First-principles data

Task: estimate the r2SCAN meta-GGA result for Fe2SbTe (P-6m2) (+1.6% [0001] uniaxial strain).
Answer: magnetization M 0.90 μB per atom

Task: estimate the rSCAN result for GaBN2 (P-6m2) (remark: doubtful).
Answer: directional harmonic mean hole mass ⟨1/m_h*⟩⁻¹ 0.513 m₀

Q: What does Stillinger-Weber (force field) give for ordered Cd0.8Hg0.2Te (R3m) ((0001) biaxial strain, ε = +1.6%)?
A: The energy relative to the unstrained structure is 4.173 meV/atom and the avg. in-plane stress (+ = tension) is 1.212 GPa.

Q: What does rev-vdW-DF2 give for Pt3AlPb2I2 (Imm2)?
A: The D_calc is 10.09 g/cm³, the mean nearest-neighbour (NN) spacing is 2.776 angstrom, the unit-cell parameter a is 3.981 angstrom, the b-axis length is 4.526 angstrom, the unit-cell edge length c is 23.40 angstrom and the average distance from the Pt site to its first coordination shell is 2.861 angstrom.

Task: estimate the MACE-MPA-0 (machine-learned potential) result for HfZrTi2O8 (I-4) (+2.4% equibiaxial strain in (001), other strain components zero).
Answer: energy relative to the unstrained structure 20.07 meV/atom and avg. in-plane stress (+ = tension) 11.62 GPa

Q: What does PBE0 give for Sc2S2Se (I-4m2)?
A: The calculated smallest direct gap is 2.078 eV.

Task: estimate the DFT (PBE) result for TiHfSiGe (Pmmm).
Answer: atomic volume 17.1 Å³/atom

In the lab, In (I4/mmm) shows a volume of 26.14 Å³/atom (diffraction).
Q: What does PET-MAD-S 1.6 (machine-learned potential) give for In (Pm-3m)?
A: The atomic volume is 27.7 Å³/atom.

Task: estimate the MACE-MPA-0 (machine-learned potential) result for Mg3CoF8 (Cmmm).
Answer: G_Hill 46.44 GPa and VRH Young's modulus 118.8 GPa

Task: estimate the DFT (PBEsol) result for Pb2SnZrO6 (P4/mmm) (at p = 9 GPa).
Answer: unit-cell parameter a 4.057 angstrom, unit-cell edge length c 8.038 angstrom, D_calc 9.042 g/cm³, mean nearest-neighbour (NN) spacing 2.177 angstrom and ⟨d_NN⟩ (Zr site, 6-fold coordination) 2.030 angstrom

Task: estimate the DFT (PBE) result for Pb2SbTaO6 (P4/mmm).
Answer: density of states within about 0.2 eV of the Fermi energy 0.185 states/eV per atom

Q: What does MACE-MPA-0 (machine-learned potential) give for Li4TaCo3O8 (R-3m)?
A: The compression modulus is 117 GPa.

Q: What does PW91 give for Ta2O5 (Cmmm) (+3% strain along [100], no Poisson relaxation) (remark: doubtful)?
A: The average electron effective mass is 0.41 m₀.

Q: What does GW (G0W0@PBE) give for BeLa3PS4 (P-43m) (+2% biaxial strain in the (001) plane)?
A: The calculated electronic band gap is 2.14 eV.

Q: What does DFT-LDA give for orthorhombic NiGe (Pnma) (-1.5% uniaxial strain along [001], other dimensions held)?
A: The density of states within about 0.2 eV of the Fermi energy is 0.276 states/eV per atom, the energy relative to the unstrained structure is 2.032 meV/atom and the applied uniaxial stress (σ > 0 for tension) is -3.185 GPa.

Task: estimate the HSE06 hybrid DFT result for Sn4Ge2Se3Te3 (P2/m) (at p = 8 GPa).
Answer: calculated electronic band gap 0.00 eV

Task: estimate the DFT (PBE) result for B2NP (P3m1).
Answer: calculated smallest direct gap 0.905 eV

Q: What does CHGNet 0.3.0 (machine-learned potential) give for WNi (P4/mmm) (+0.8% biaxial strain in the (001) plane) (remark: without LO-TO splitting)?
A: The ω_max(Γ) is 207 1/cm.

Experimentally, unstrained Na4FeO3 (Cc) has a volume of 14.99 Å³/atom (diffraction).
Task: estimate the PET-OMat-S (machine-learned potential) result for Na4FeO3 (Cc) (+2% uniaxial strain along [001]).
Answer: atomic volume 15.6 Å³/atom

In experiments on AuSn2 (Pbca), the volume is 23.88 Å³/atom (diffraction).
Q: What does DFT (PBE) give for AuSn2 (I4/mmm)?
A: The atomic volume is 24.7 Å³/atom.

Task: estimate the r2SCAN meta-GGA result for ordered Ga0.5Al0.5As (P1) (Cm site ordering).
Answer: unit-cell parameter a 4.012 angstrom, b-axis length 6.945 angstrom, unit-cell edge length c 6.948 angstrom, D_calc 4.486 g/cm³ and mean nearest-neighbour (NN) spacing 2.455 angstrom

Task: estimate the RPBE result for α-NiS (P63/mmc) ((0001) biaxial strain, ε = +1%).
Answer: lowest optical phonon frequency at Γ (imaginary shown as negative) 76.88 1/cm

Task: estimate the DFT-LDA result for InGa2AlO6 (R3).
Answer: unit-cell parameter a 5.036 angstrom, unit-cell edge length c 13.51 angstrom, D_calc 6.335 g/cm³, mean nearest-neighbour (NN) spacing 1.921 angstrom, shortest Ga–X distance (X in the first shell) 1.907 angstrom and longest center-to-vertex distance in the Ga coordination polyhedron 2.103 angstrom

Q: What does r2SCAN meta-GGA give for RuRhAl2 (Fm-3m)?
A: The density of states within about 0.2 eV of the Fermi energy is 0.255 states/eV per atom and the mean carrier speed at the Fermi energy is 8.858 10⁵ m/s.